First-principles data

DFT-LDA gives FePtSi in P6<sub>3</sub>/mmc, hexagonal a magnetic moment of 0.7 Bohr magnetons per atom. Measurements on BaSe2Mo2O11 (Cmc21) find a = 15.883, b = 7.887, c = 7.78 Å (single crystal, single-crystal diffraction, on the paper's own axes). GGA-PBEsol predicts that BaSe<sub>2</sub>Mo<sub>2</sub>O<sub>11</sub> in Cmc2<sub>1</sub>, orthorhombic (+1.5% biaxial strain in the (010) plane) has a lattice parameter along the a axis of 16.14 Å, a lattice parameter b of 7.761 Å, a c of 7.913 Å, a ρ of 4.445 g/cm³, a mean NN distance of 1.801 Å and a minimum first-shell distance around Mo of 1.721 Å. GGA-PBEsol predicts that RbCaH3 in Pm-3m (+2.4% biaxial strain in the (001) plane) has an effective mass of electrons of 0.49 m_e. Experiment gives unstrained LaFeO3 (orthorhombic perovskite, Pnma) a saturation moment per atom of 0.0088 μB (single crystal, in a saturating field, weak ferromagnetic moment of canted antiferromagnet). DFT-LDA gives rhombohedral LaFeO3 in R-3c (+2% uniaxial strain along [11-20]) (remark: doubtful: the cells may differ in a second way, such as a distortion that only some of them made, so their differences needn't come from the stated change) a magnetic moment of 0.8 Bohr magnetons per atom. HSE06 hybrid DFT predicts that NaHCl<sub>2</sub> in Pnnm, orthorhombic has a lattice parameter along the a axis of 5.881 Å, a lattice parameter b of 6.947 Å, a ρ of 1.834 g/cm³, a mean NN distance of 1.871 Å, a minimum first-shell distance around Cl of 1.549 Å and a distance from Cl to its farthest first-shell neighbor of 1.549 Å. r2SCAN+SOC predicts that AlGa<sub>2</sub> in I4/mmm, tetragonal (on the lattice of InGa2) (remark: doubtful) has an average Fermi velocity of 11.11 10⁵ m/s. r2SCAN+D3(BJ) predicts that SbBPAs in R3m, rhombohedral has an electronic DOS in a window of about ±0.2 eV centered on the Fermi energy of 0.215 states/eV per atom and an average Fermi velocity of 13.62 10⁵ m/s. SevenNet-l3i5 (machine-learned potential) gives Ti<sub>2</sub>N<sub>2</sub>Se in P6<sub>3</sub>/mmc, hexagonal (on the lattice of Hf2N2Se) a bulk modulus of 80 GPa. DFT-LDA gives AlAg3 in Pm-3m a formation energy from the elements of -0.1 eV atom⁻¹. v2-sregTM gives ZrNbCr2Ge2 in P4mm a magnetic moment of 0.2 Bohr magnetons per atom. r2SCAN meta-GGA predicts that Ta<sub>5</sub>Nb in P-3m1, trigonal (-1.5% uniaxial strain along [0001]) has a mean atomic volume of 18 A^3/atom. GGA-PBEsol predicts that NpCuSbO in P4/nmm, tetragonal has an electronic DOS in a window of about ±0.2 eV centered on the Fermi energy of 1.516 states/eV per atom, a spin polarization near the Fermi level of 87.82 % and a highest spin moment of any atom of 3.443 μ_B. GGA-PBEsol gives MnCo<sub>3</sub> in P6<sub>3</sub>/mmc, hexagonal (-2% biaxial strain in the (0001) plane) a lattice parameter along the a axis of 4.767 Å, a c of 3.941 Å, a ρ of 9.925 g/cm³, a mean NN distance of 2.376 Å, a minimum first-shell distance around Mn of 2.383 Å and a distance from Mn to its farthest first-shell neighbor of 2.400 Å. LDA+SOC gives Ca2IrAlO6 in C2/m an electronic DOS in a window of about ±0.2 eV centered on the Fermi energy of 0.442 states/eV per atom and a highest spin moment of any atom of 0.000 μ_B. GGA-PBEsol gives Sc6FeSe2 in P-62m an electronic DOS in a window of about ±0.2 eV centered on the Fermi energy of 1.055 states/eV per atom. DFT-LDA predicts that ordered In<sub>0.75</sub>Al<sub>0.25</sub>As in Cm, monoclinic (P1 order with 46% unlike pairs) has a mean atomic volume of 26 A^3/atom. PET-OMAD-S (machine-learned potential) predicts that NbVO5 in Cc (+3% uniaxial strain along [010]) has an E(ε) − E(0) of 4.290 meV per atom and a tension-positive uniaxial stress of 4.074 GPa. GGA-PBEsol gives LiMgSc<sub>8</sub>Ag<sub>2</sub>Zn<sub>4</sub> in P2/m, monoclinic a mean atomic volume of 19 A^3/atom. r2SCAN meta-GGA predicts that HfTiNbSn in P4mm has an elastic stiffness constant C<sub>13</sub> of 92.56 GPa, an elastic stiffness constant C<sub>33</sub> of 192.3 GPa, an elastic stiffness constant C<sub>44</sub> of 74.97 GPa, a Poisson's ratio (Hill) of 0.313, a polycrystalline longitudinal sound velocity of 4.608 km/s and a transverse sound velocity v<sub>t</sub> of the polycrystalline aggregate of 2.403 km/s. GGA-PBEsol gives CuCd<sub>2</sub>GaS<sub>4</sub> in I-42m, tetragonal (-1.5% uniaxial strain along [001], other dimensions held) an effective mass of electrons of 0.11 m_e. r2SCAN meta-GGA gives NbNi in Pmma, orthorhombic (+2.4% uniaxial strain along [001]) a lattice parameter along the a axis of 4.332 Å, a lattice parameter b of 2.680 Å, a c of 4.878 Å, a ρ of 8.891 g/cm³, a mean NN distance of 2.638 Å and a minimum first-shell distance around Ni of 2.638 Å. HSE06 hybrid DFT gives Mn<sub>5</sub>Os in Amm2, orthorhombic a mean atomic volume of 11 A^3/atom. rMS-RPBEl gives HfNb<sub>3</sub>Si<sub>2</sub>C<sub>6</sub> in P3m1, trigonal (remark: doubtful: it includes the strain energy of another functional's geometry) a formation energy from the elements of 0.1 eV atom⁻¹. OFR2 gives Ag<sub>2</sub>HgSnSTe<sub>3</sub> in Cm, monoclinic (+1.6% biaxial strain in the (010) plane, other dimensions held) an E(ε) − E(0) of 3.972 meV per atom and a mean in-plane stress (negative in compression) of 1.396 GPa.